compound; space group; case; method; remark; highest zone-center phonon [cm⁻¹]; experiment
Mg2Zn2S3Se; Pm; -; GGA-PBEsol; without LO-TO splitting; 352; -
Te; P3_121; +1.5% shear deformation between [0001] and [1-100]; vdW-DF3-opt1; "doubtful: it relaxed to a cell whose proportions differ from the given one's by over 8%; without LO-TO splitting"; 126; unstrained Te (P3221): highest zone-centre phonon 141 cm⁻¹ (Raman at room temperature)
Y2NBi; P4/nmm; +2% biaxial strain parallel to (110), zero out-of-plane strain; GGA-PBEsol; without LO-TO splitting; 489; -
BaPt3; R-3m; -4.5% uniaxial strain along [11-20], other dimensions held; MACE-MPA-0 (machine-learned potential); without LO-TO splitting; 198; -
WPtCd intermetallic; P4/nmm; -1.5% isotropic strain within the (001) plane; HSE; without LO-TO splitting; 229; -
Cu2InO4; I41/a; -; SevenNet-0 (machine-learned potential); without LO-TO splitting; 575; -
HfZrZn2Cu2Al2; P-4m2; -; GGA-PBEsol; without LO-TO splitting; 277; -
RbHgAuS2; Cmme; -; GGA-PBEsol; without LO-TO splitting; 336; -
Nb2WCN2; Amm2; -; GGA-PBEsol; without LO-TO splitting; 636; -
potassium indium sulfide (KInS3); Cmc2_1; -; PET-OMAD-S (machine-learned potential); without LO-TO splitting; 429; -
double perovskite Ba2ScTaO6; -; -; HSE; without LO-TO splitting; 826; -
cubic BaFeO3; Pm-3m; -1.2% isotropic strain within the (111) plane; HSE; without LO-TO splitting; 470; -